Simulation summary

PET-MAD-S 1.6 (machine-learned potential) run on Sn2GeSi (R3m), +1.2% uniaxial strain along [11-20] finished: volume per atom = 28.3 Å³/atom
LDA run on MnV2O6 (C2/m), at 12 GPa finished: volume per atom = 9.5 Å³/atom
PBEsol run on ordered Hf0.5Zr0.5SiO4 (I-4m2) finished: volume per atom = 10.8 Å³/atom
MACE-MPA-0 (machine-learned potential) run on magnesium cadmium telluride (MgCd2Te3) (I-4m2) finished: volume per atom = 36.1 Å³/atom
PBE run on ordered MgCdPBr0.5Cl0.5 (C2), +0.5% uniaxial strain along [010] finished: volume per atom = 28.9 Å³/atom
MACE-MPA-0 (machine-learned potential) run on ordered Y2Mg0.5Zn0.5Se4 (F-43m), at 0.5 GPa finished: volume per atom = 27.9 Å³/atom
MACE-MPA-0 (machine-learned potential) run on ZrEuO2S (P4/mmm) finished: volume per atom = 18.0 Å³/atom
PET-MAD-S 1.6 (machine-learned potential) run on molybdenum boride (MoB4) (Immm), -1% biaxial strain in the (001) plane finished: volume per atom = 8.2 Å³/atom
r²SCAN+D3(BJ) run on ordered Sc0.5Al0.5N (C2/m) finished: volume per atom = 9.8 Å³/atom
PET-OMAD-S (machine-learned potential) run on MnP-type IrSi (Pnma) finished: volume per atom = 14.0 Å³/atom; vs measured: volume 13.99 Å³/atom (diffraction)
SevenNet-0 (machine-learned potential) run on In4PAsSb2 (Ama2) finished: volume per atom = 32.1 Å³/atom
r2SCAN run on yttrium indium nitride (YInN2) (P-3m1) finished: volume per atom = 13.7 Å³/atom
MACE-MPA-0 (machine-learned potential) run on TiNbO4 (Pca21), -1.2% biaxial strain in the (100) plane finished: volume per atom = 11.8 Å³/atom
SevenNet-l3i5 (machine-learned potential) run on TiNbGa2 (Pmmm), -1.5% biaxial strain in the (001) plane finished: volume per atom = 16.0 Å³/atom
PBE run on thallium indium nitride (TlInN2) (P3m1), +1% biaxial strain in the (10-10) plane finished: volume per atom = 17.8 Å³/atom
LDA run on PbSiC2 (P3m1) finished: volume per atom = 13.4 Å³/atom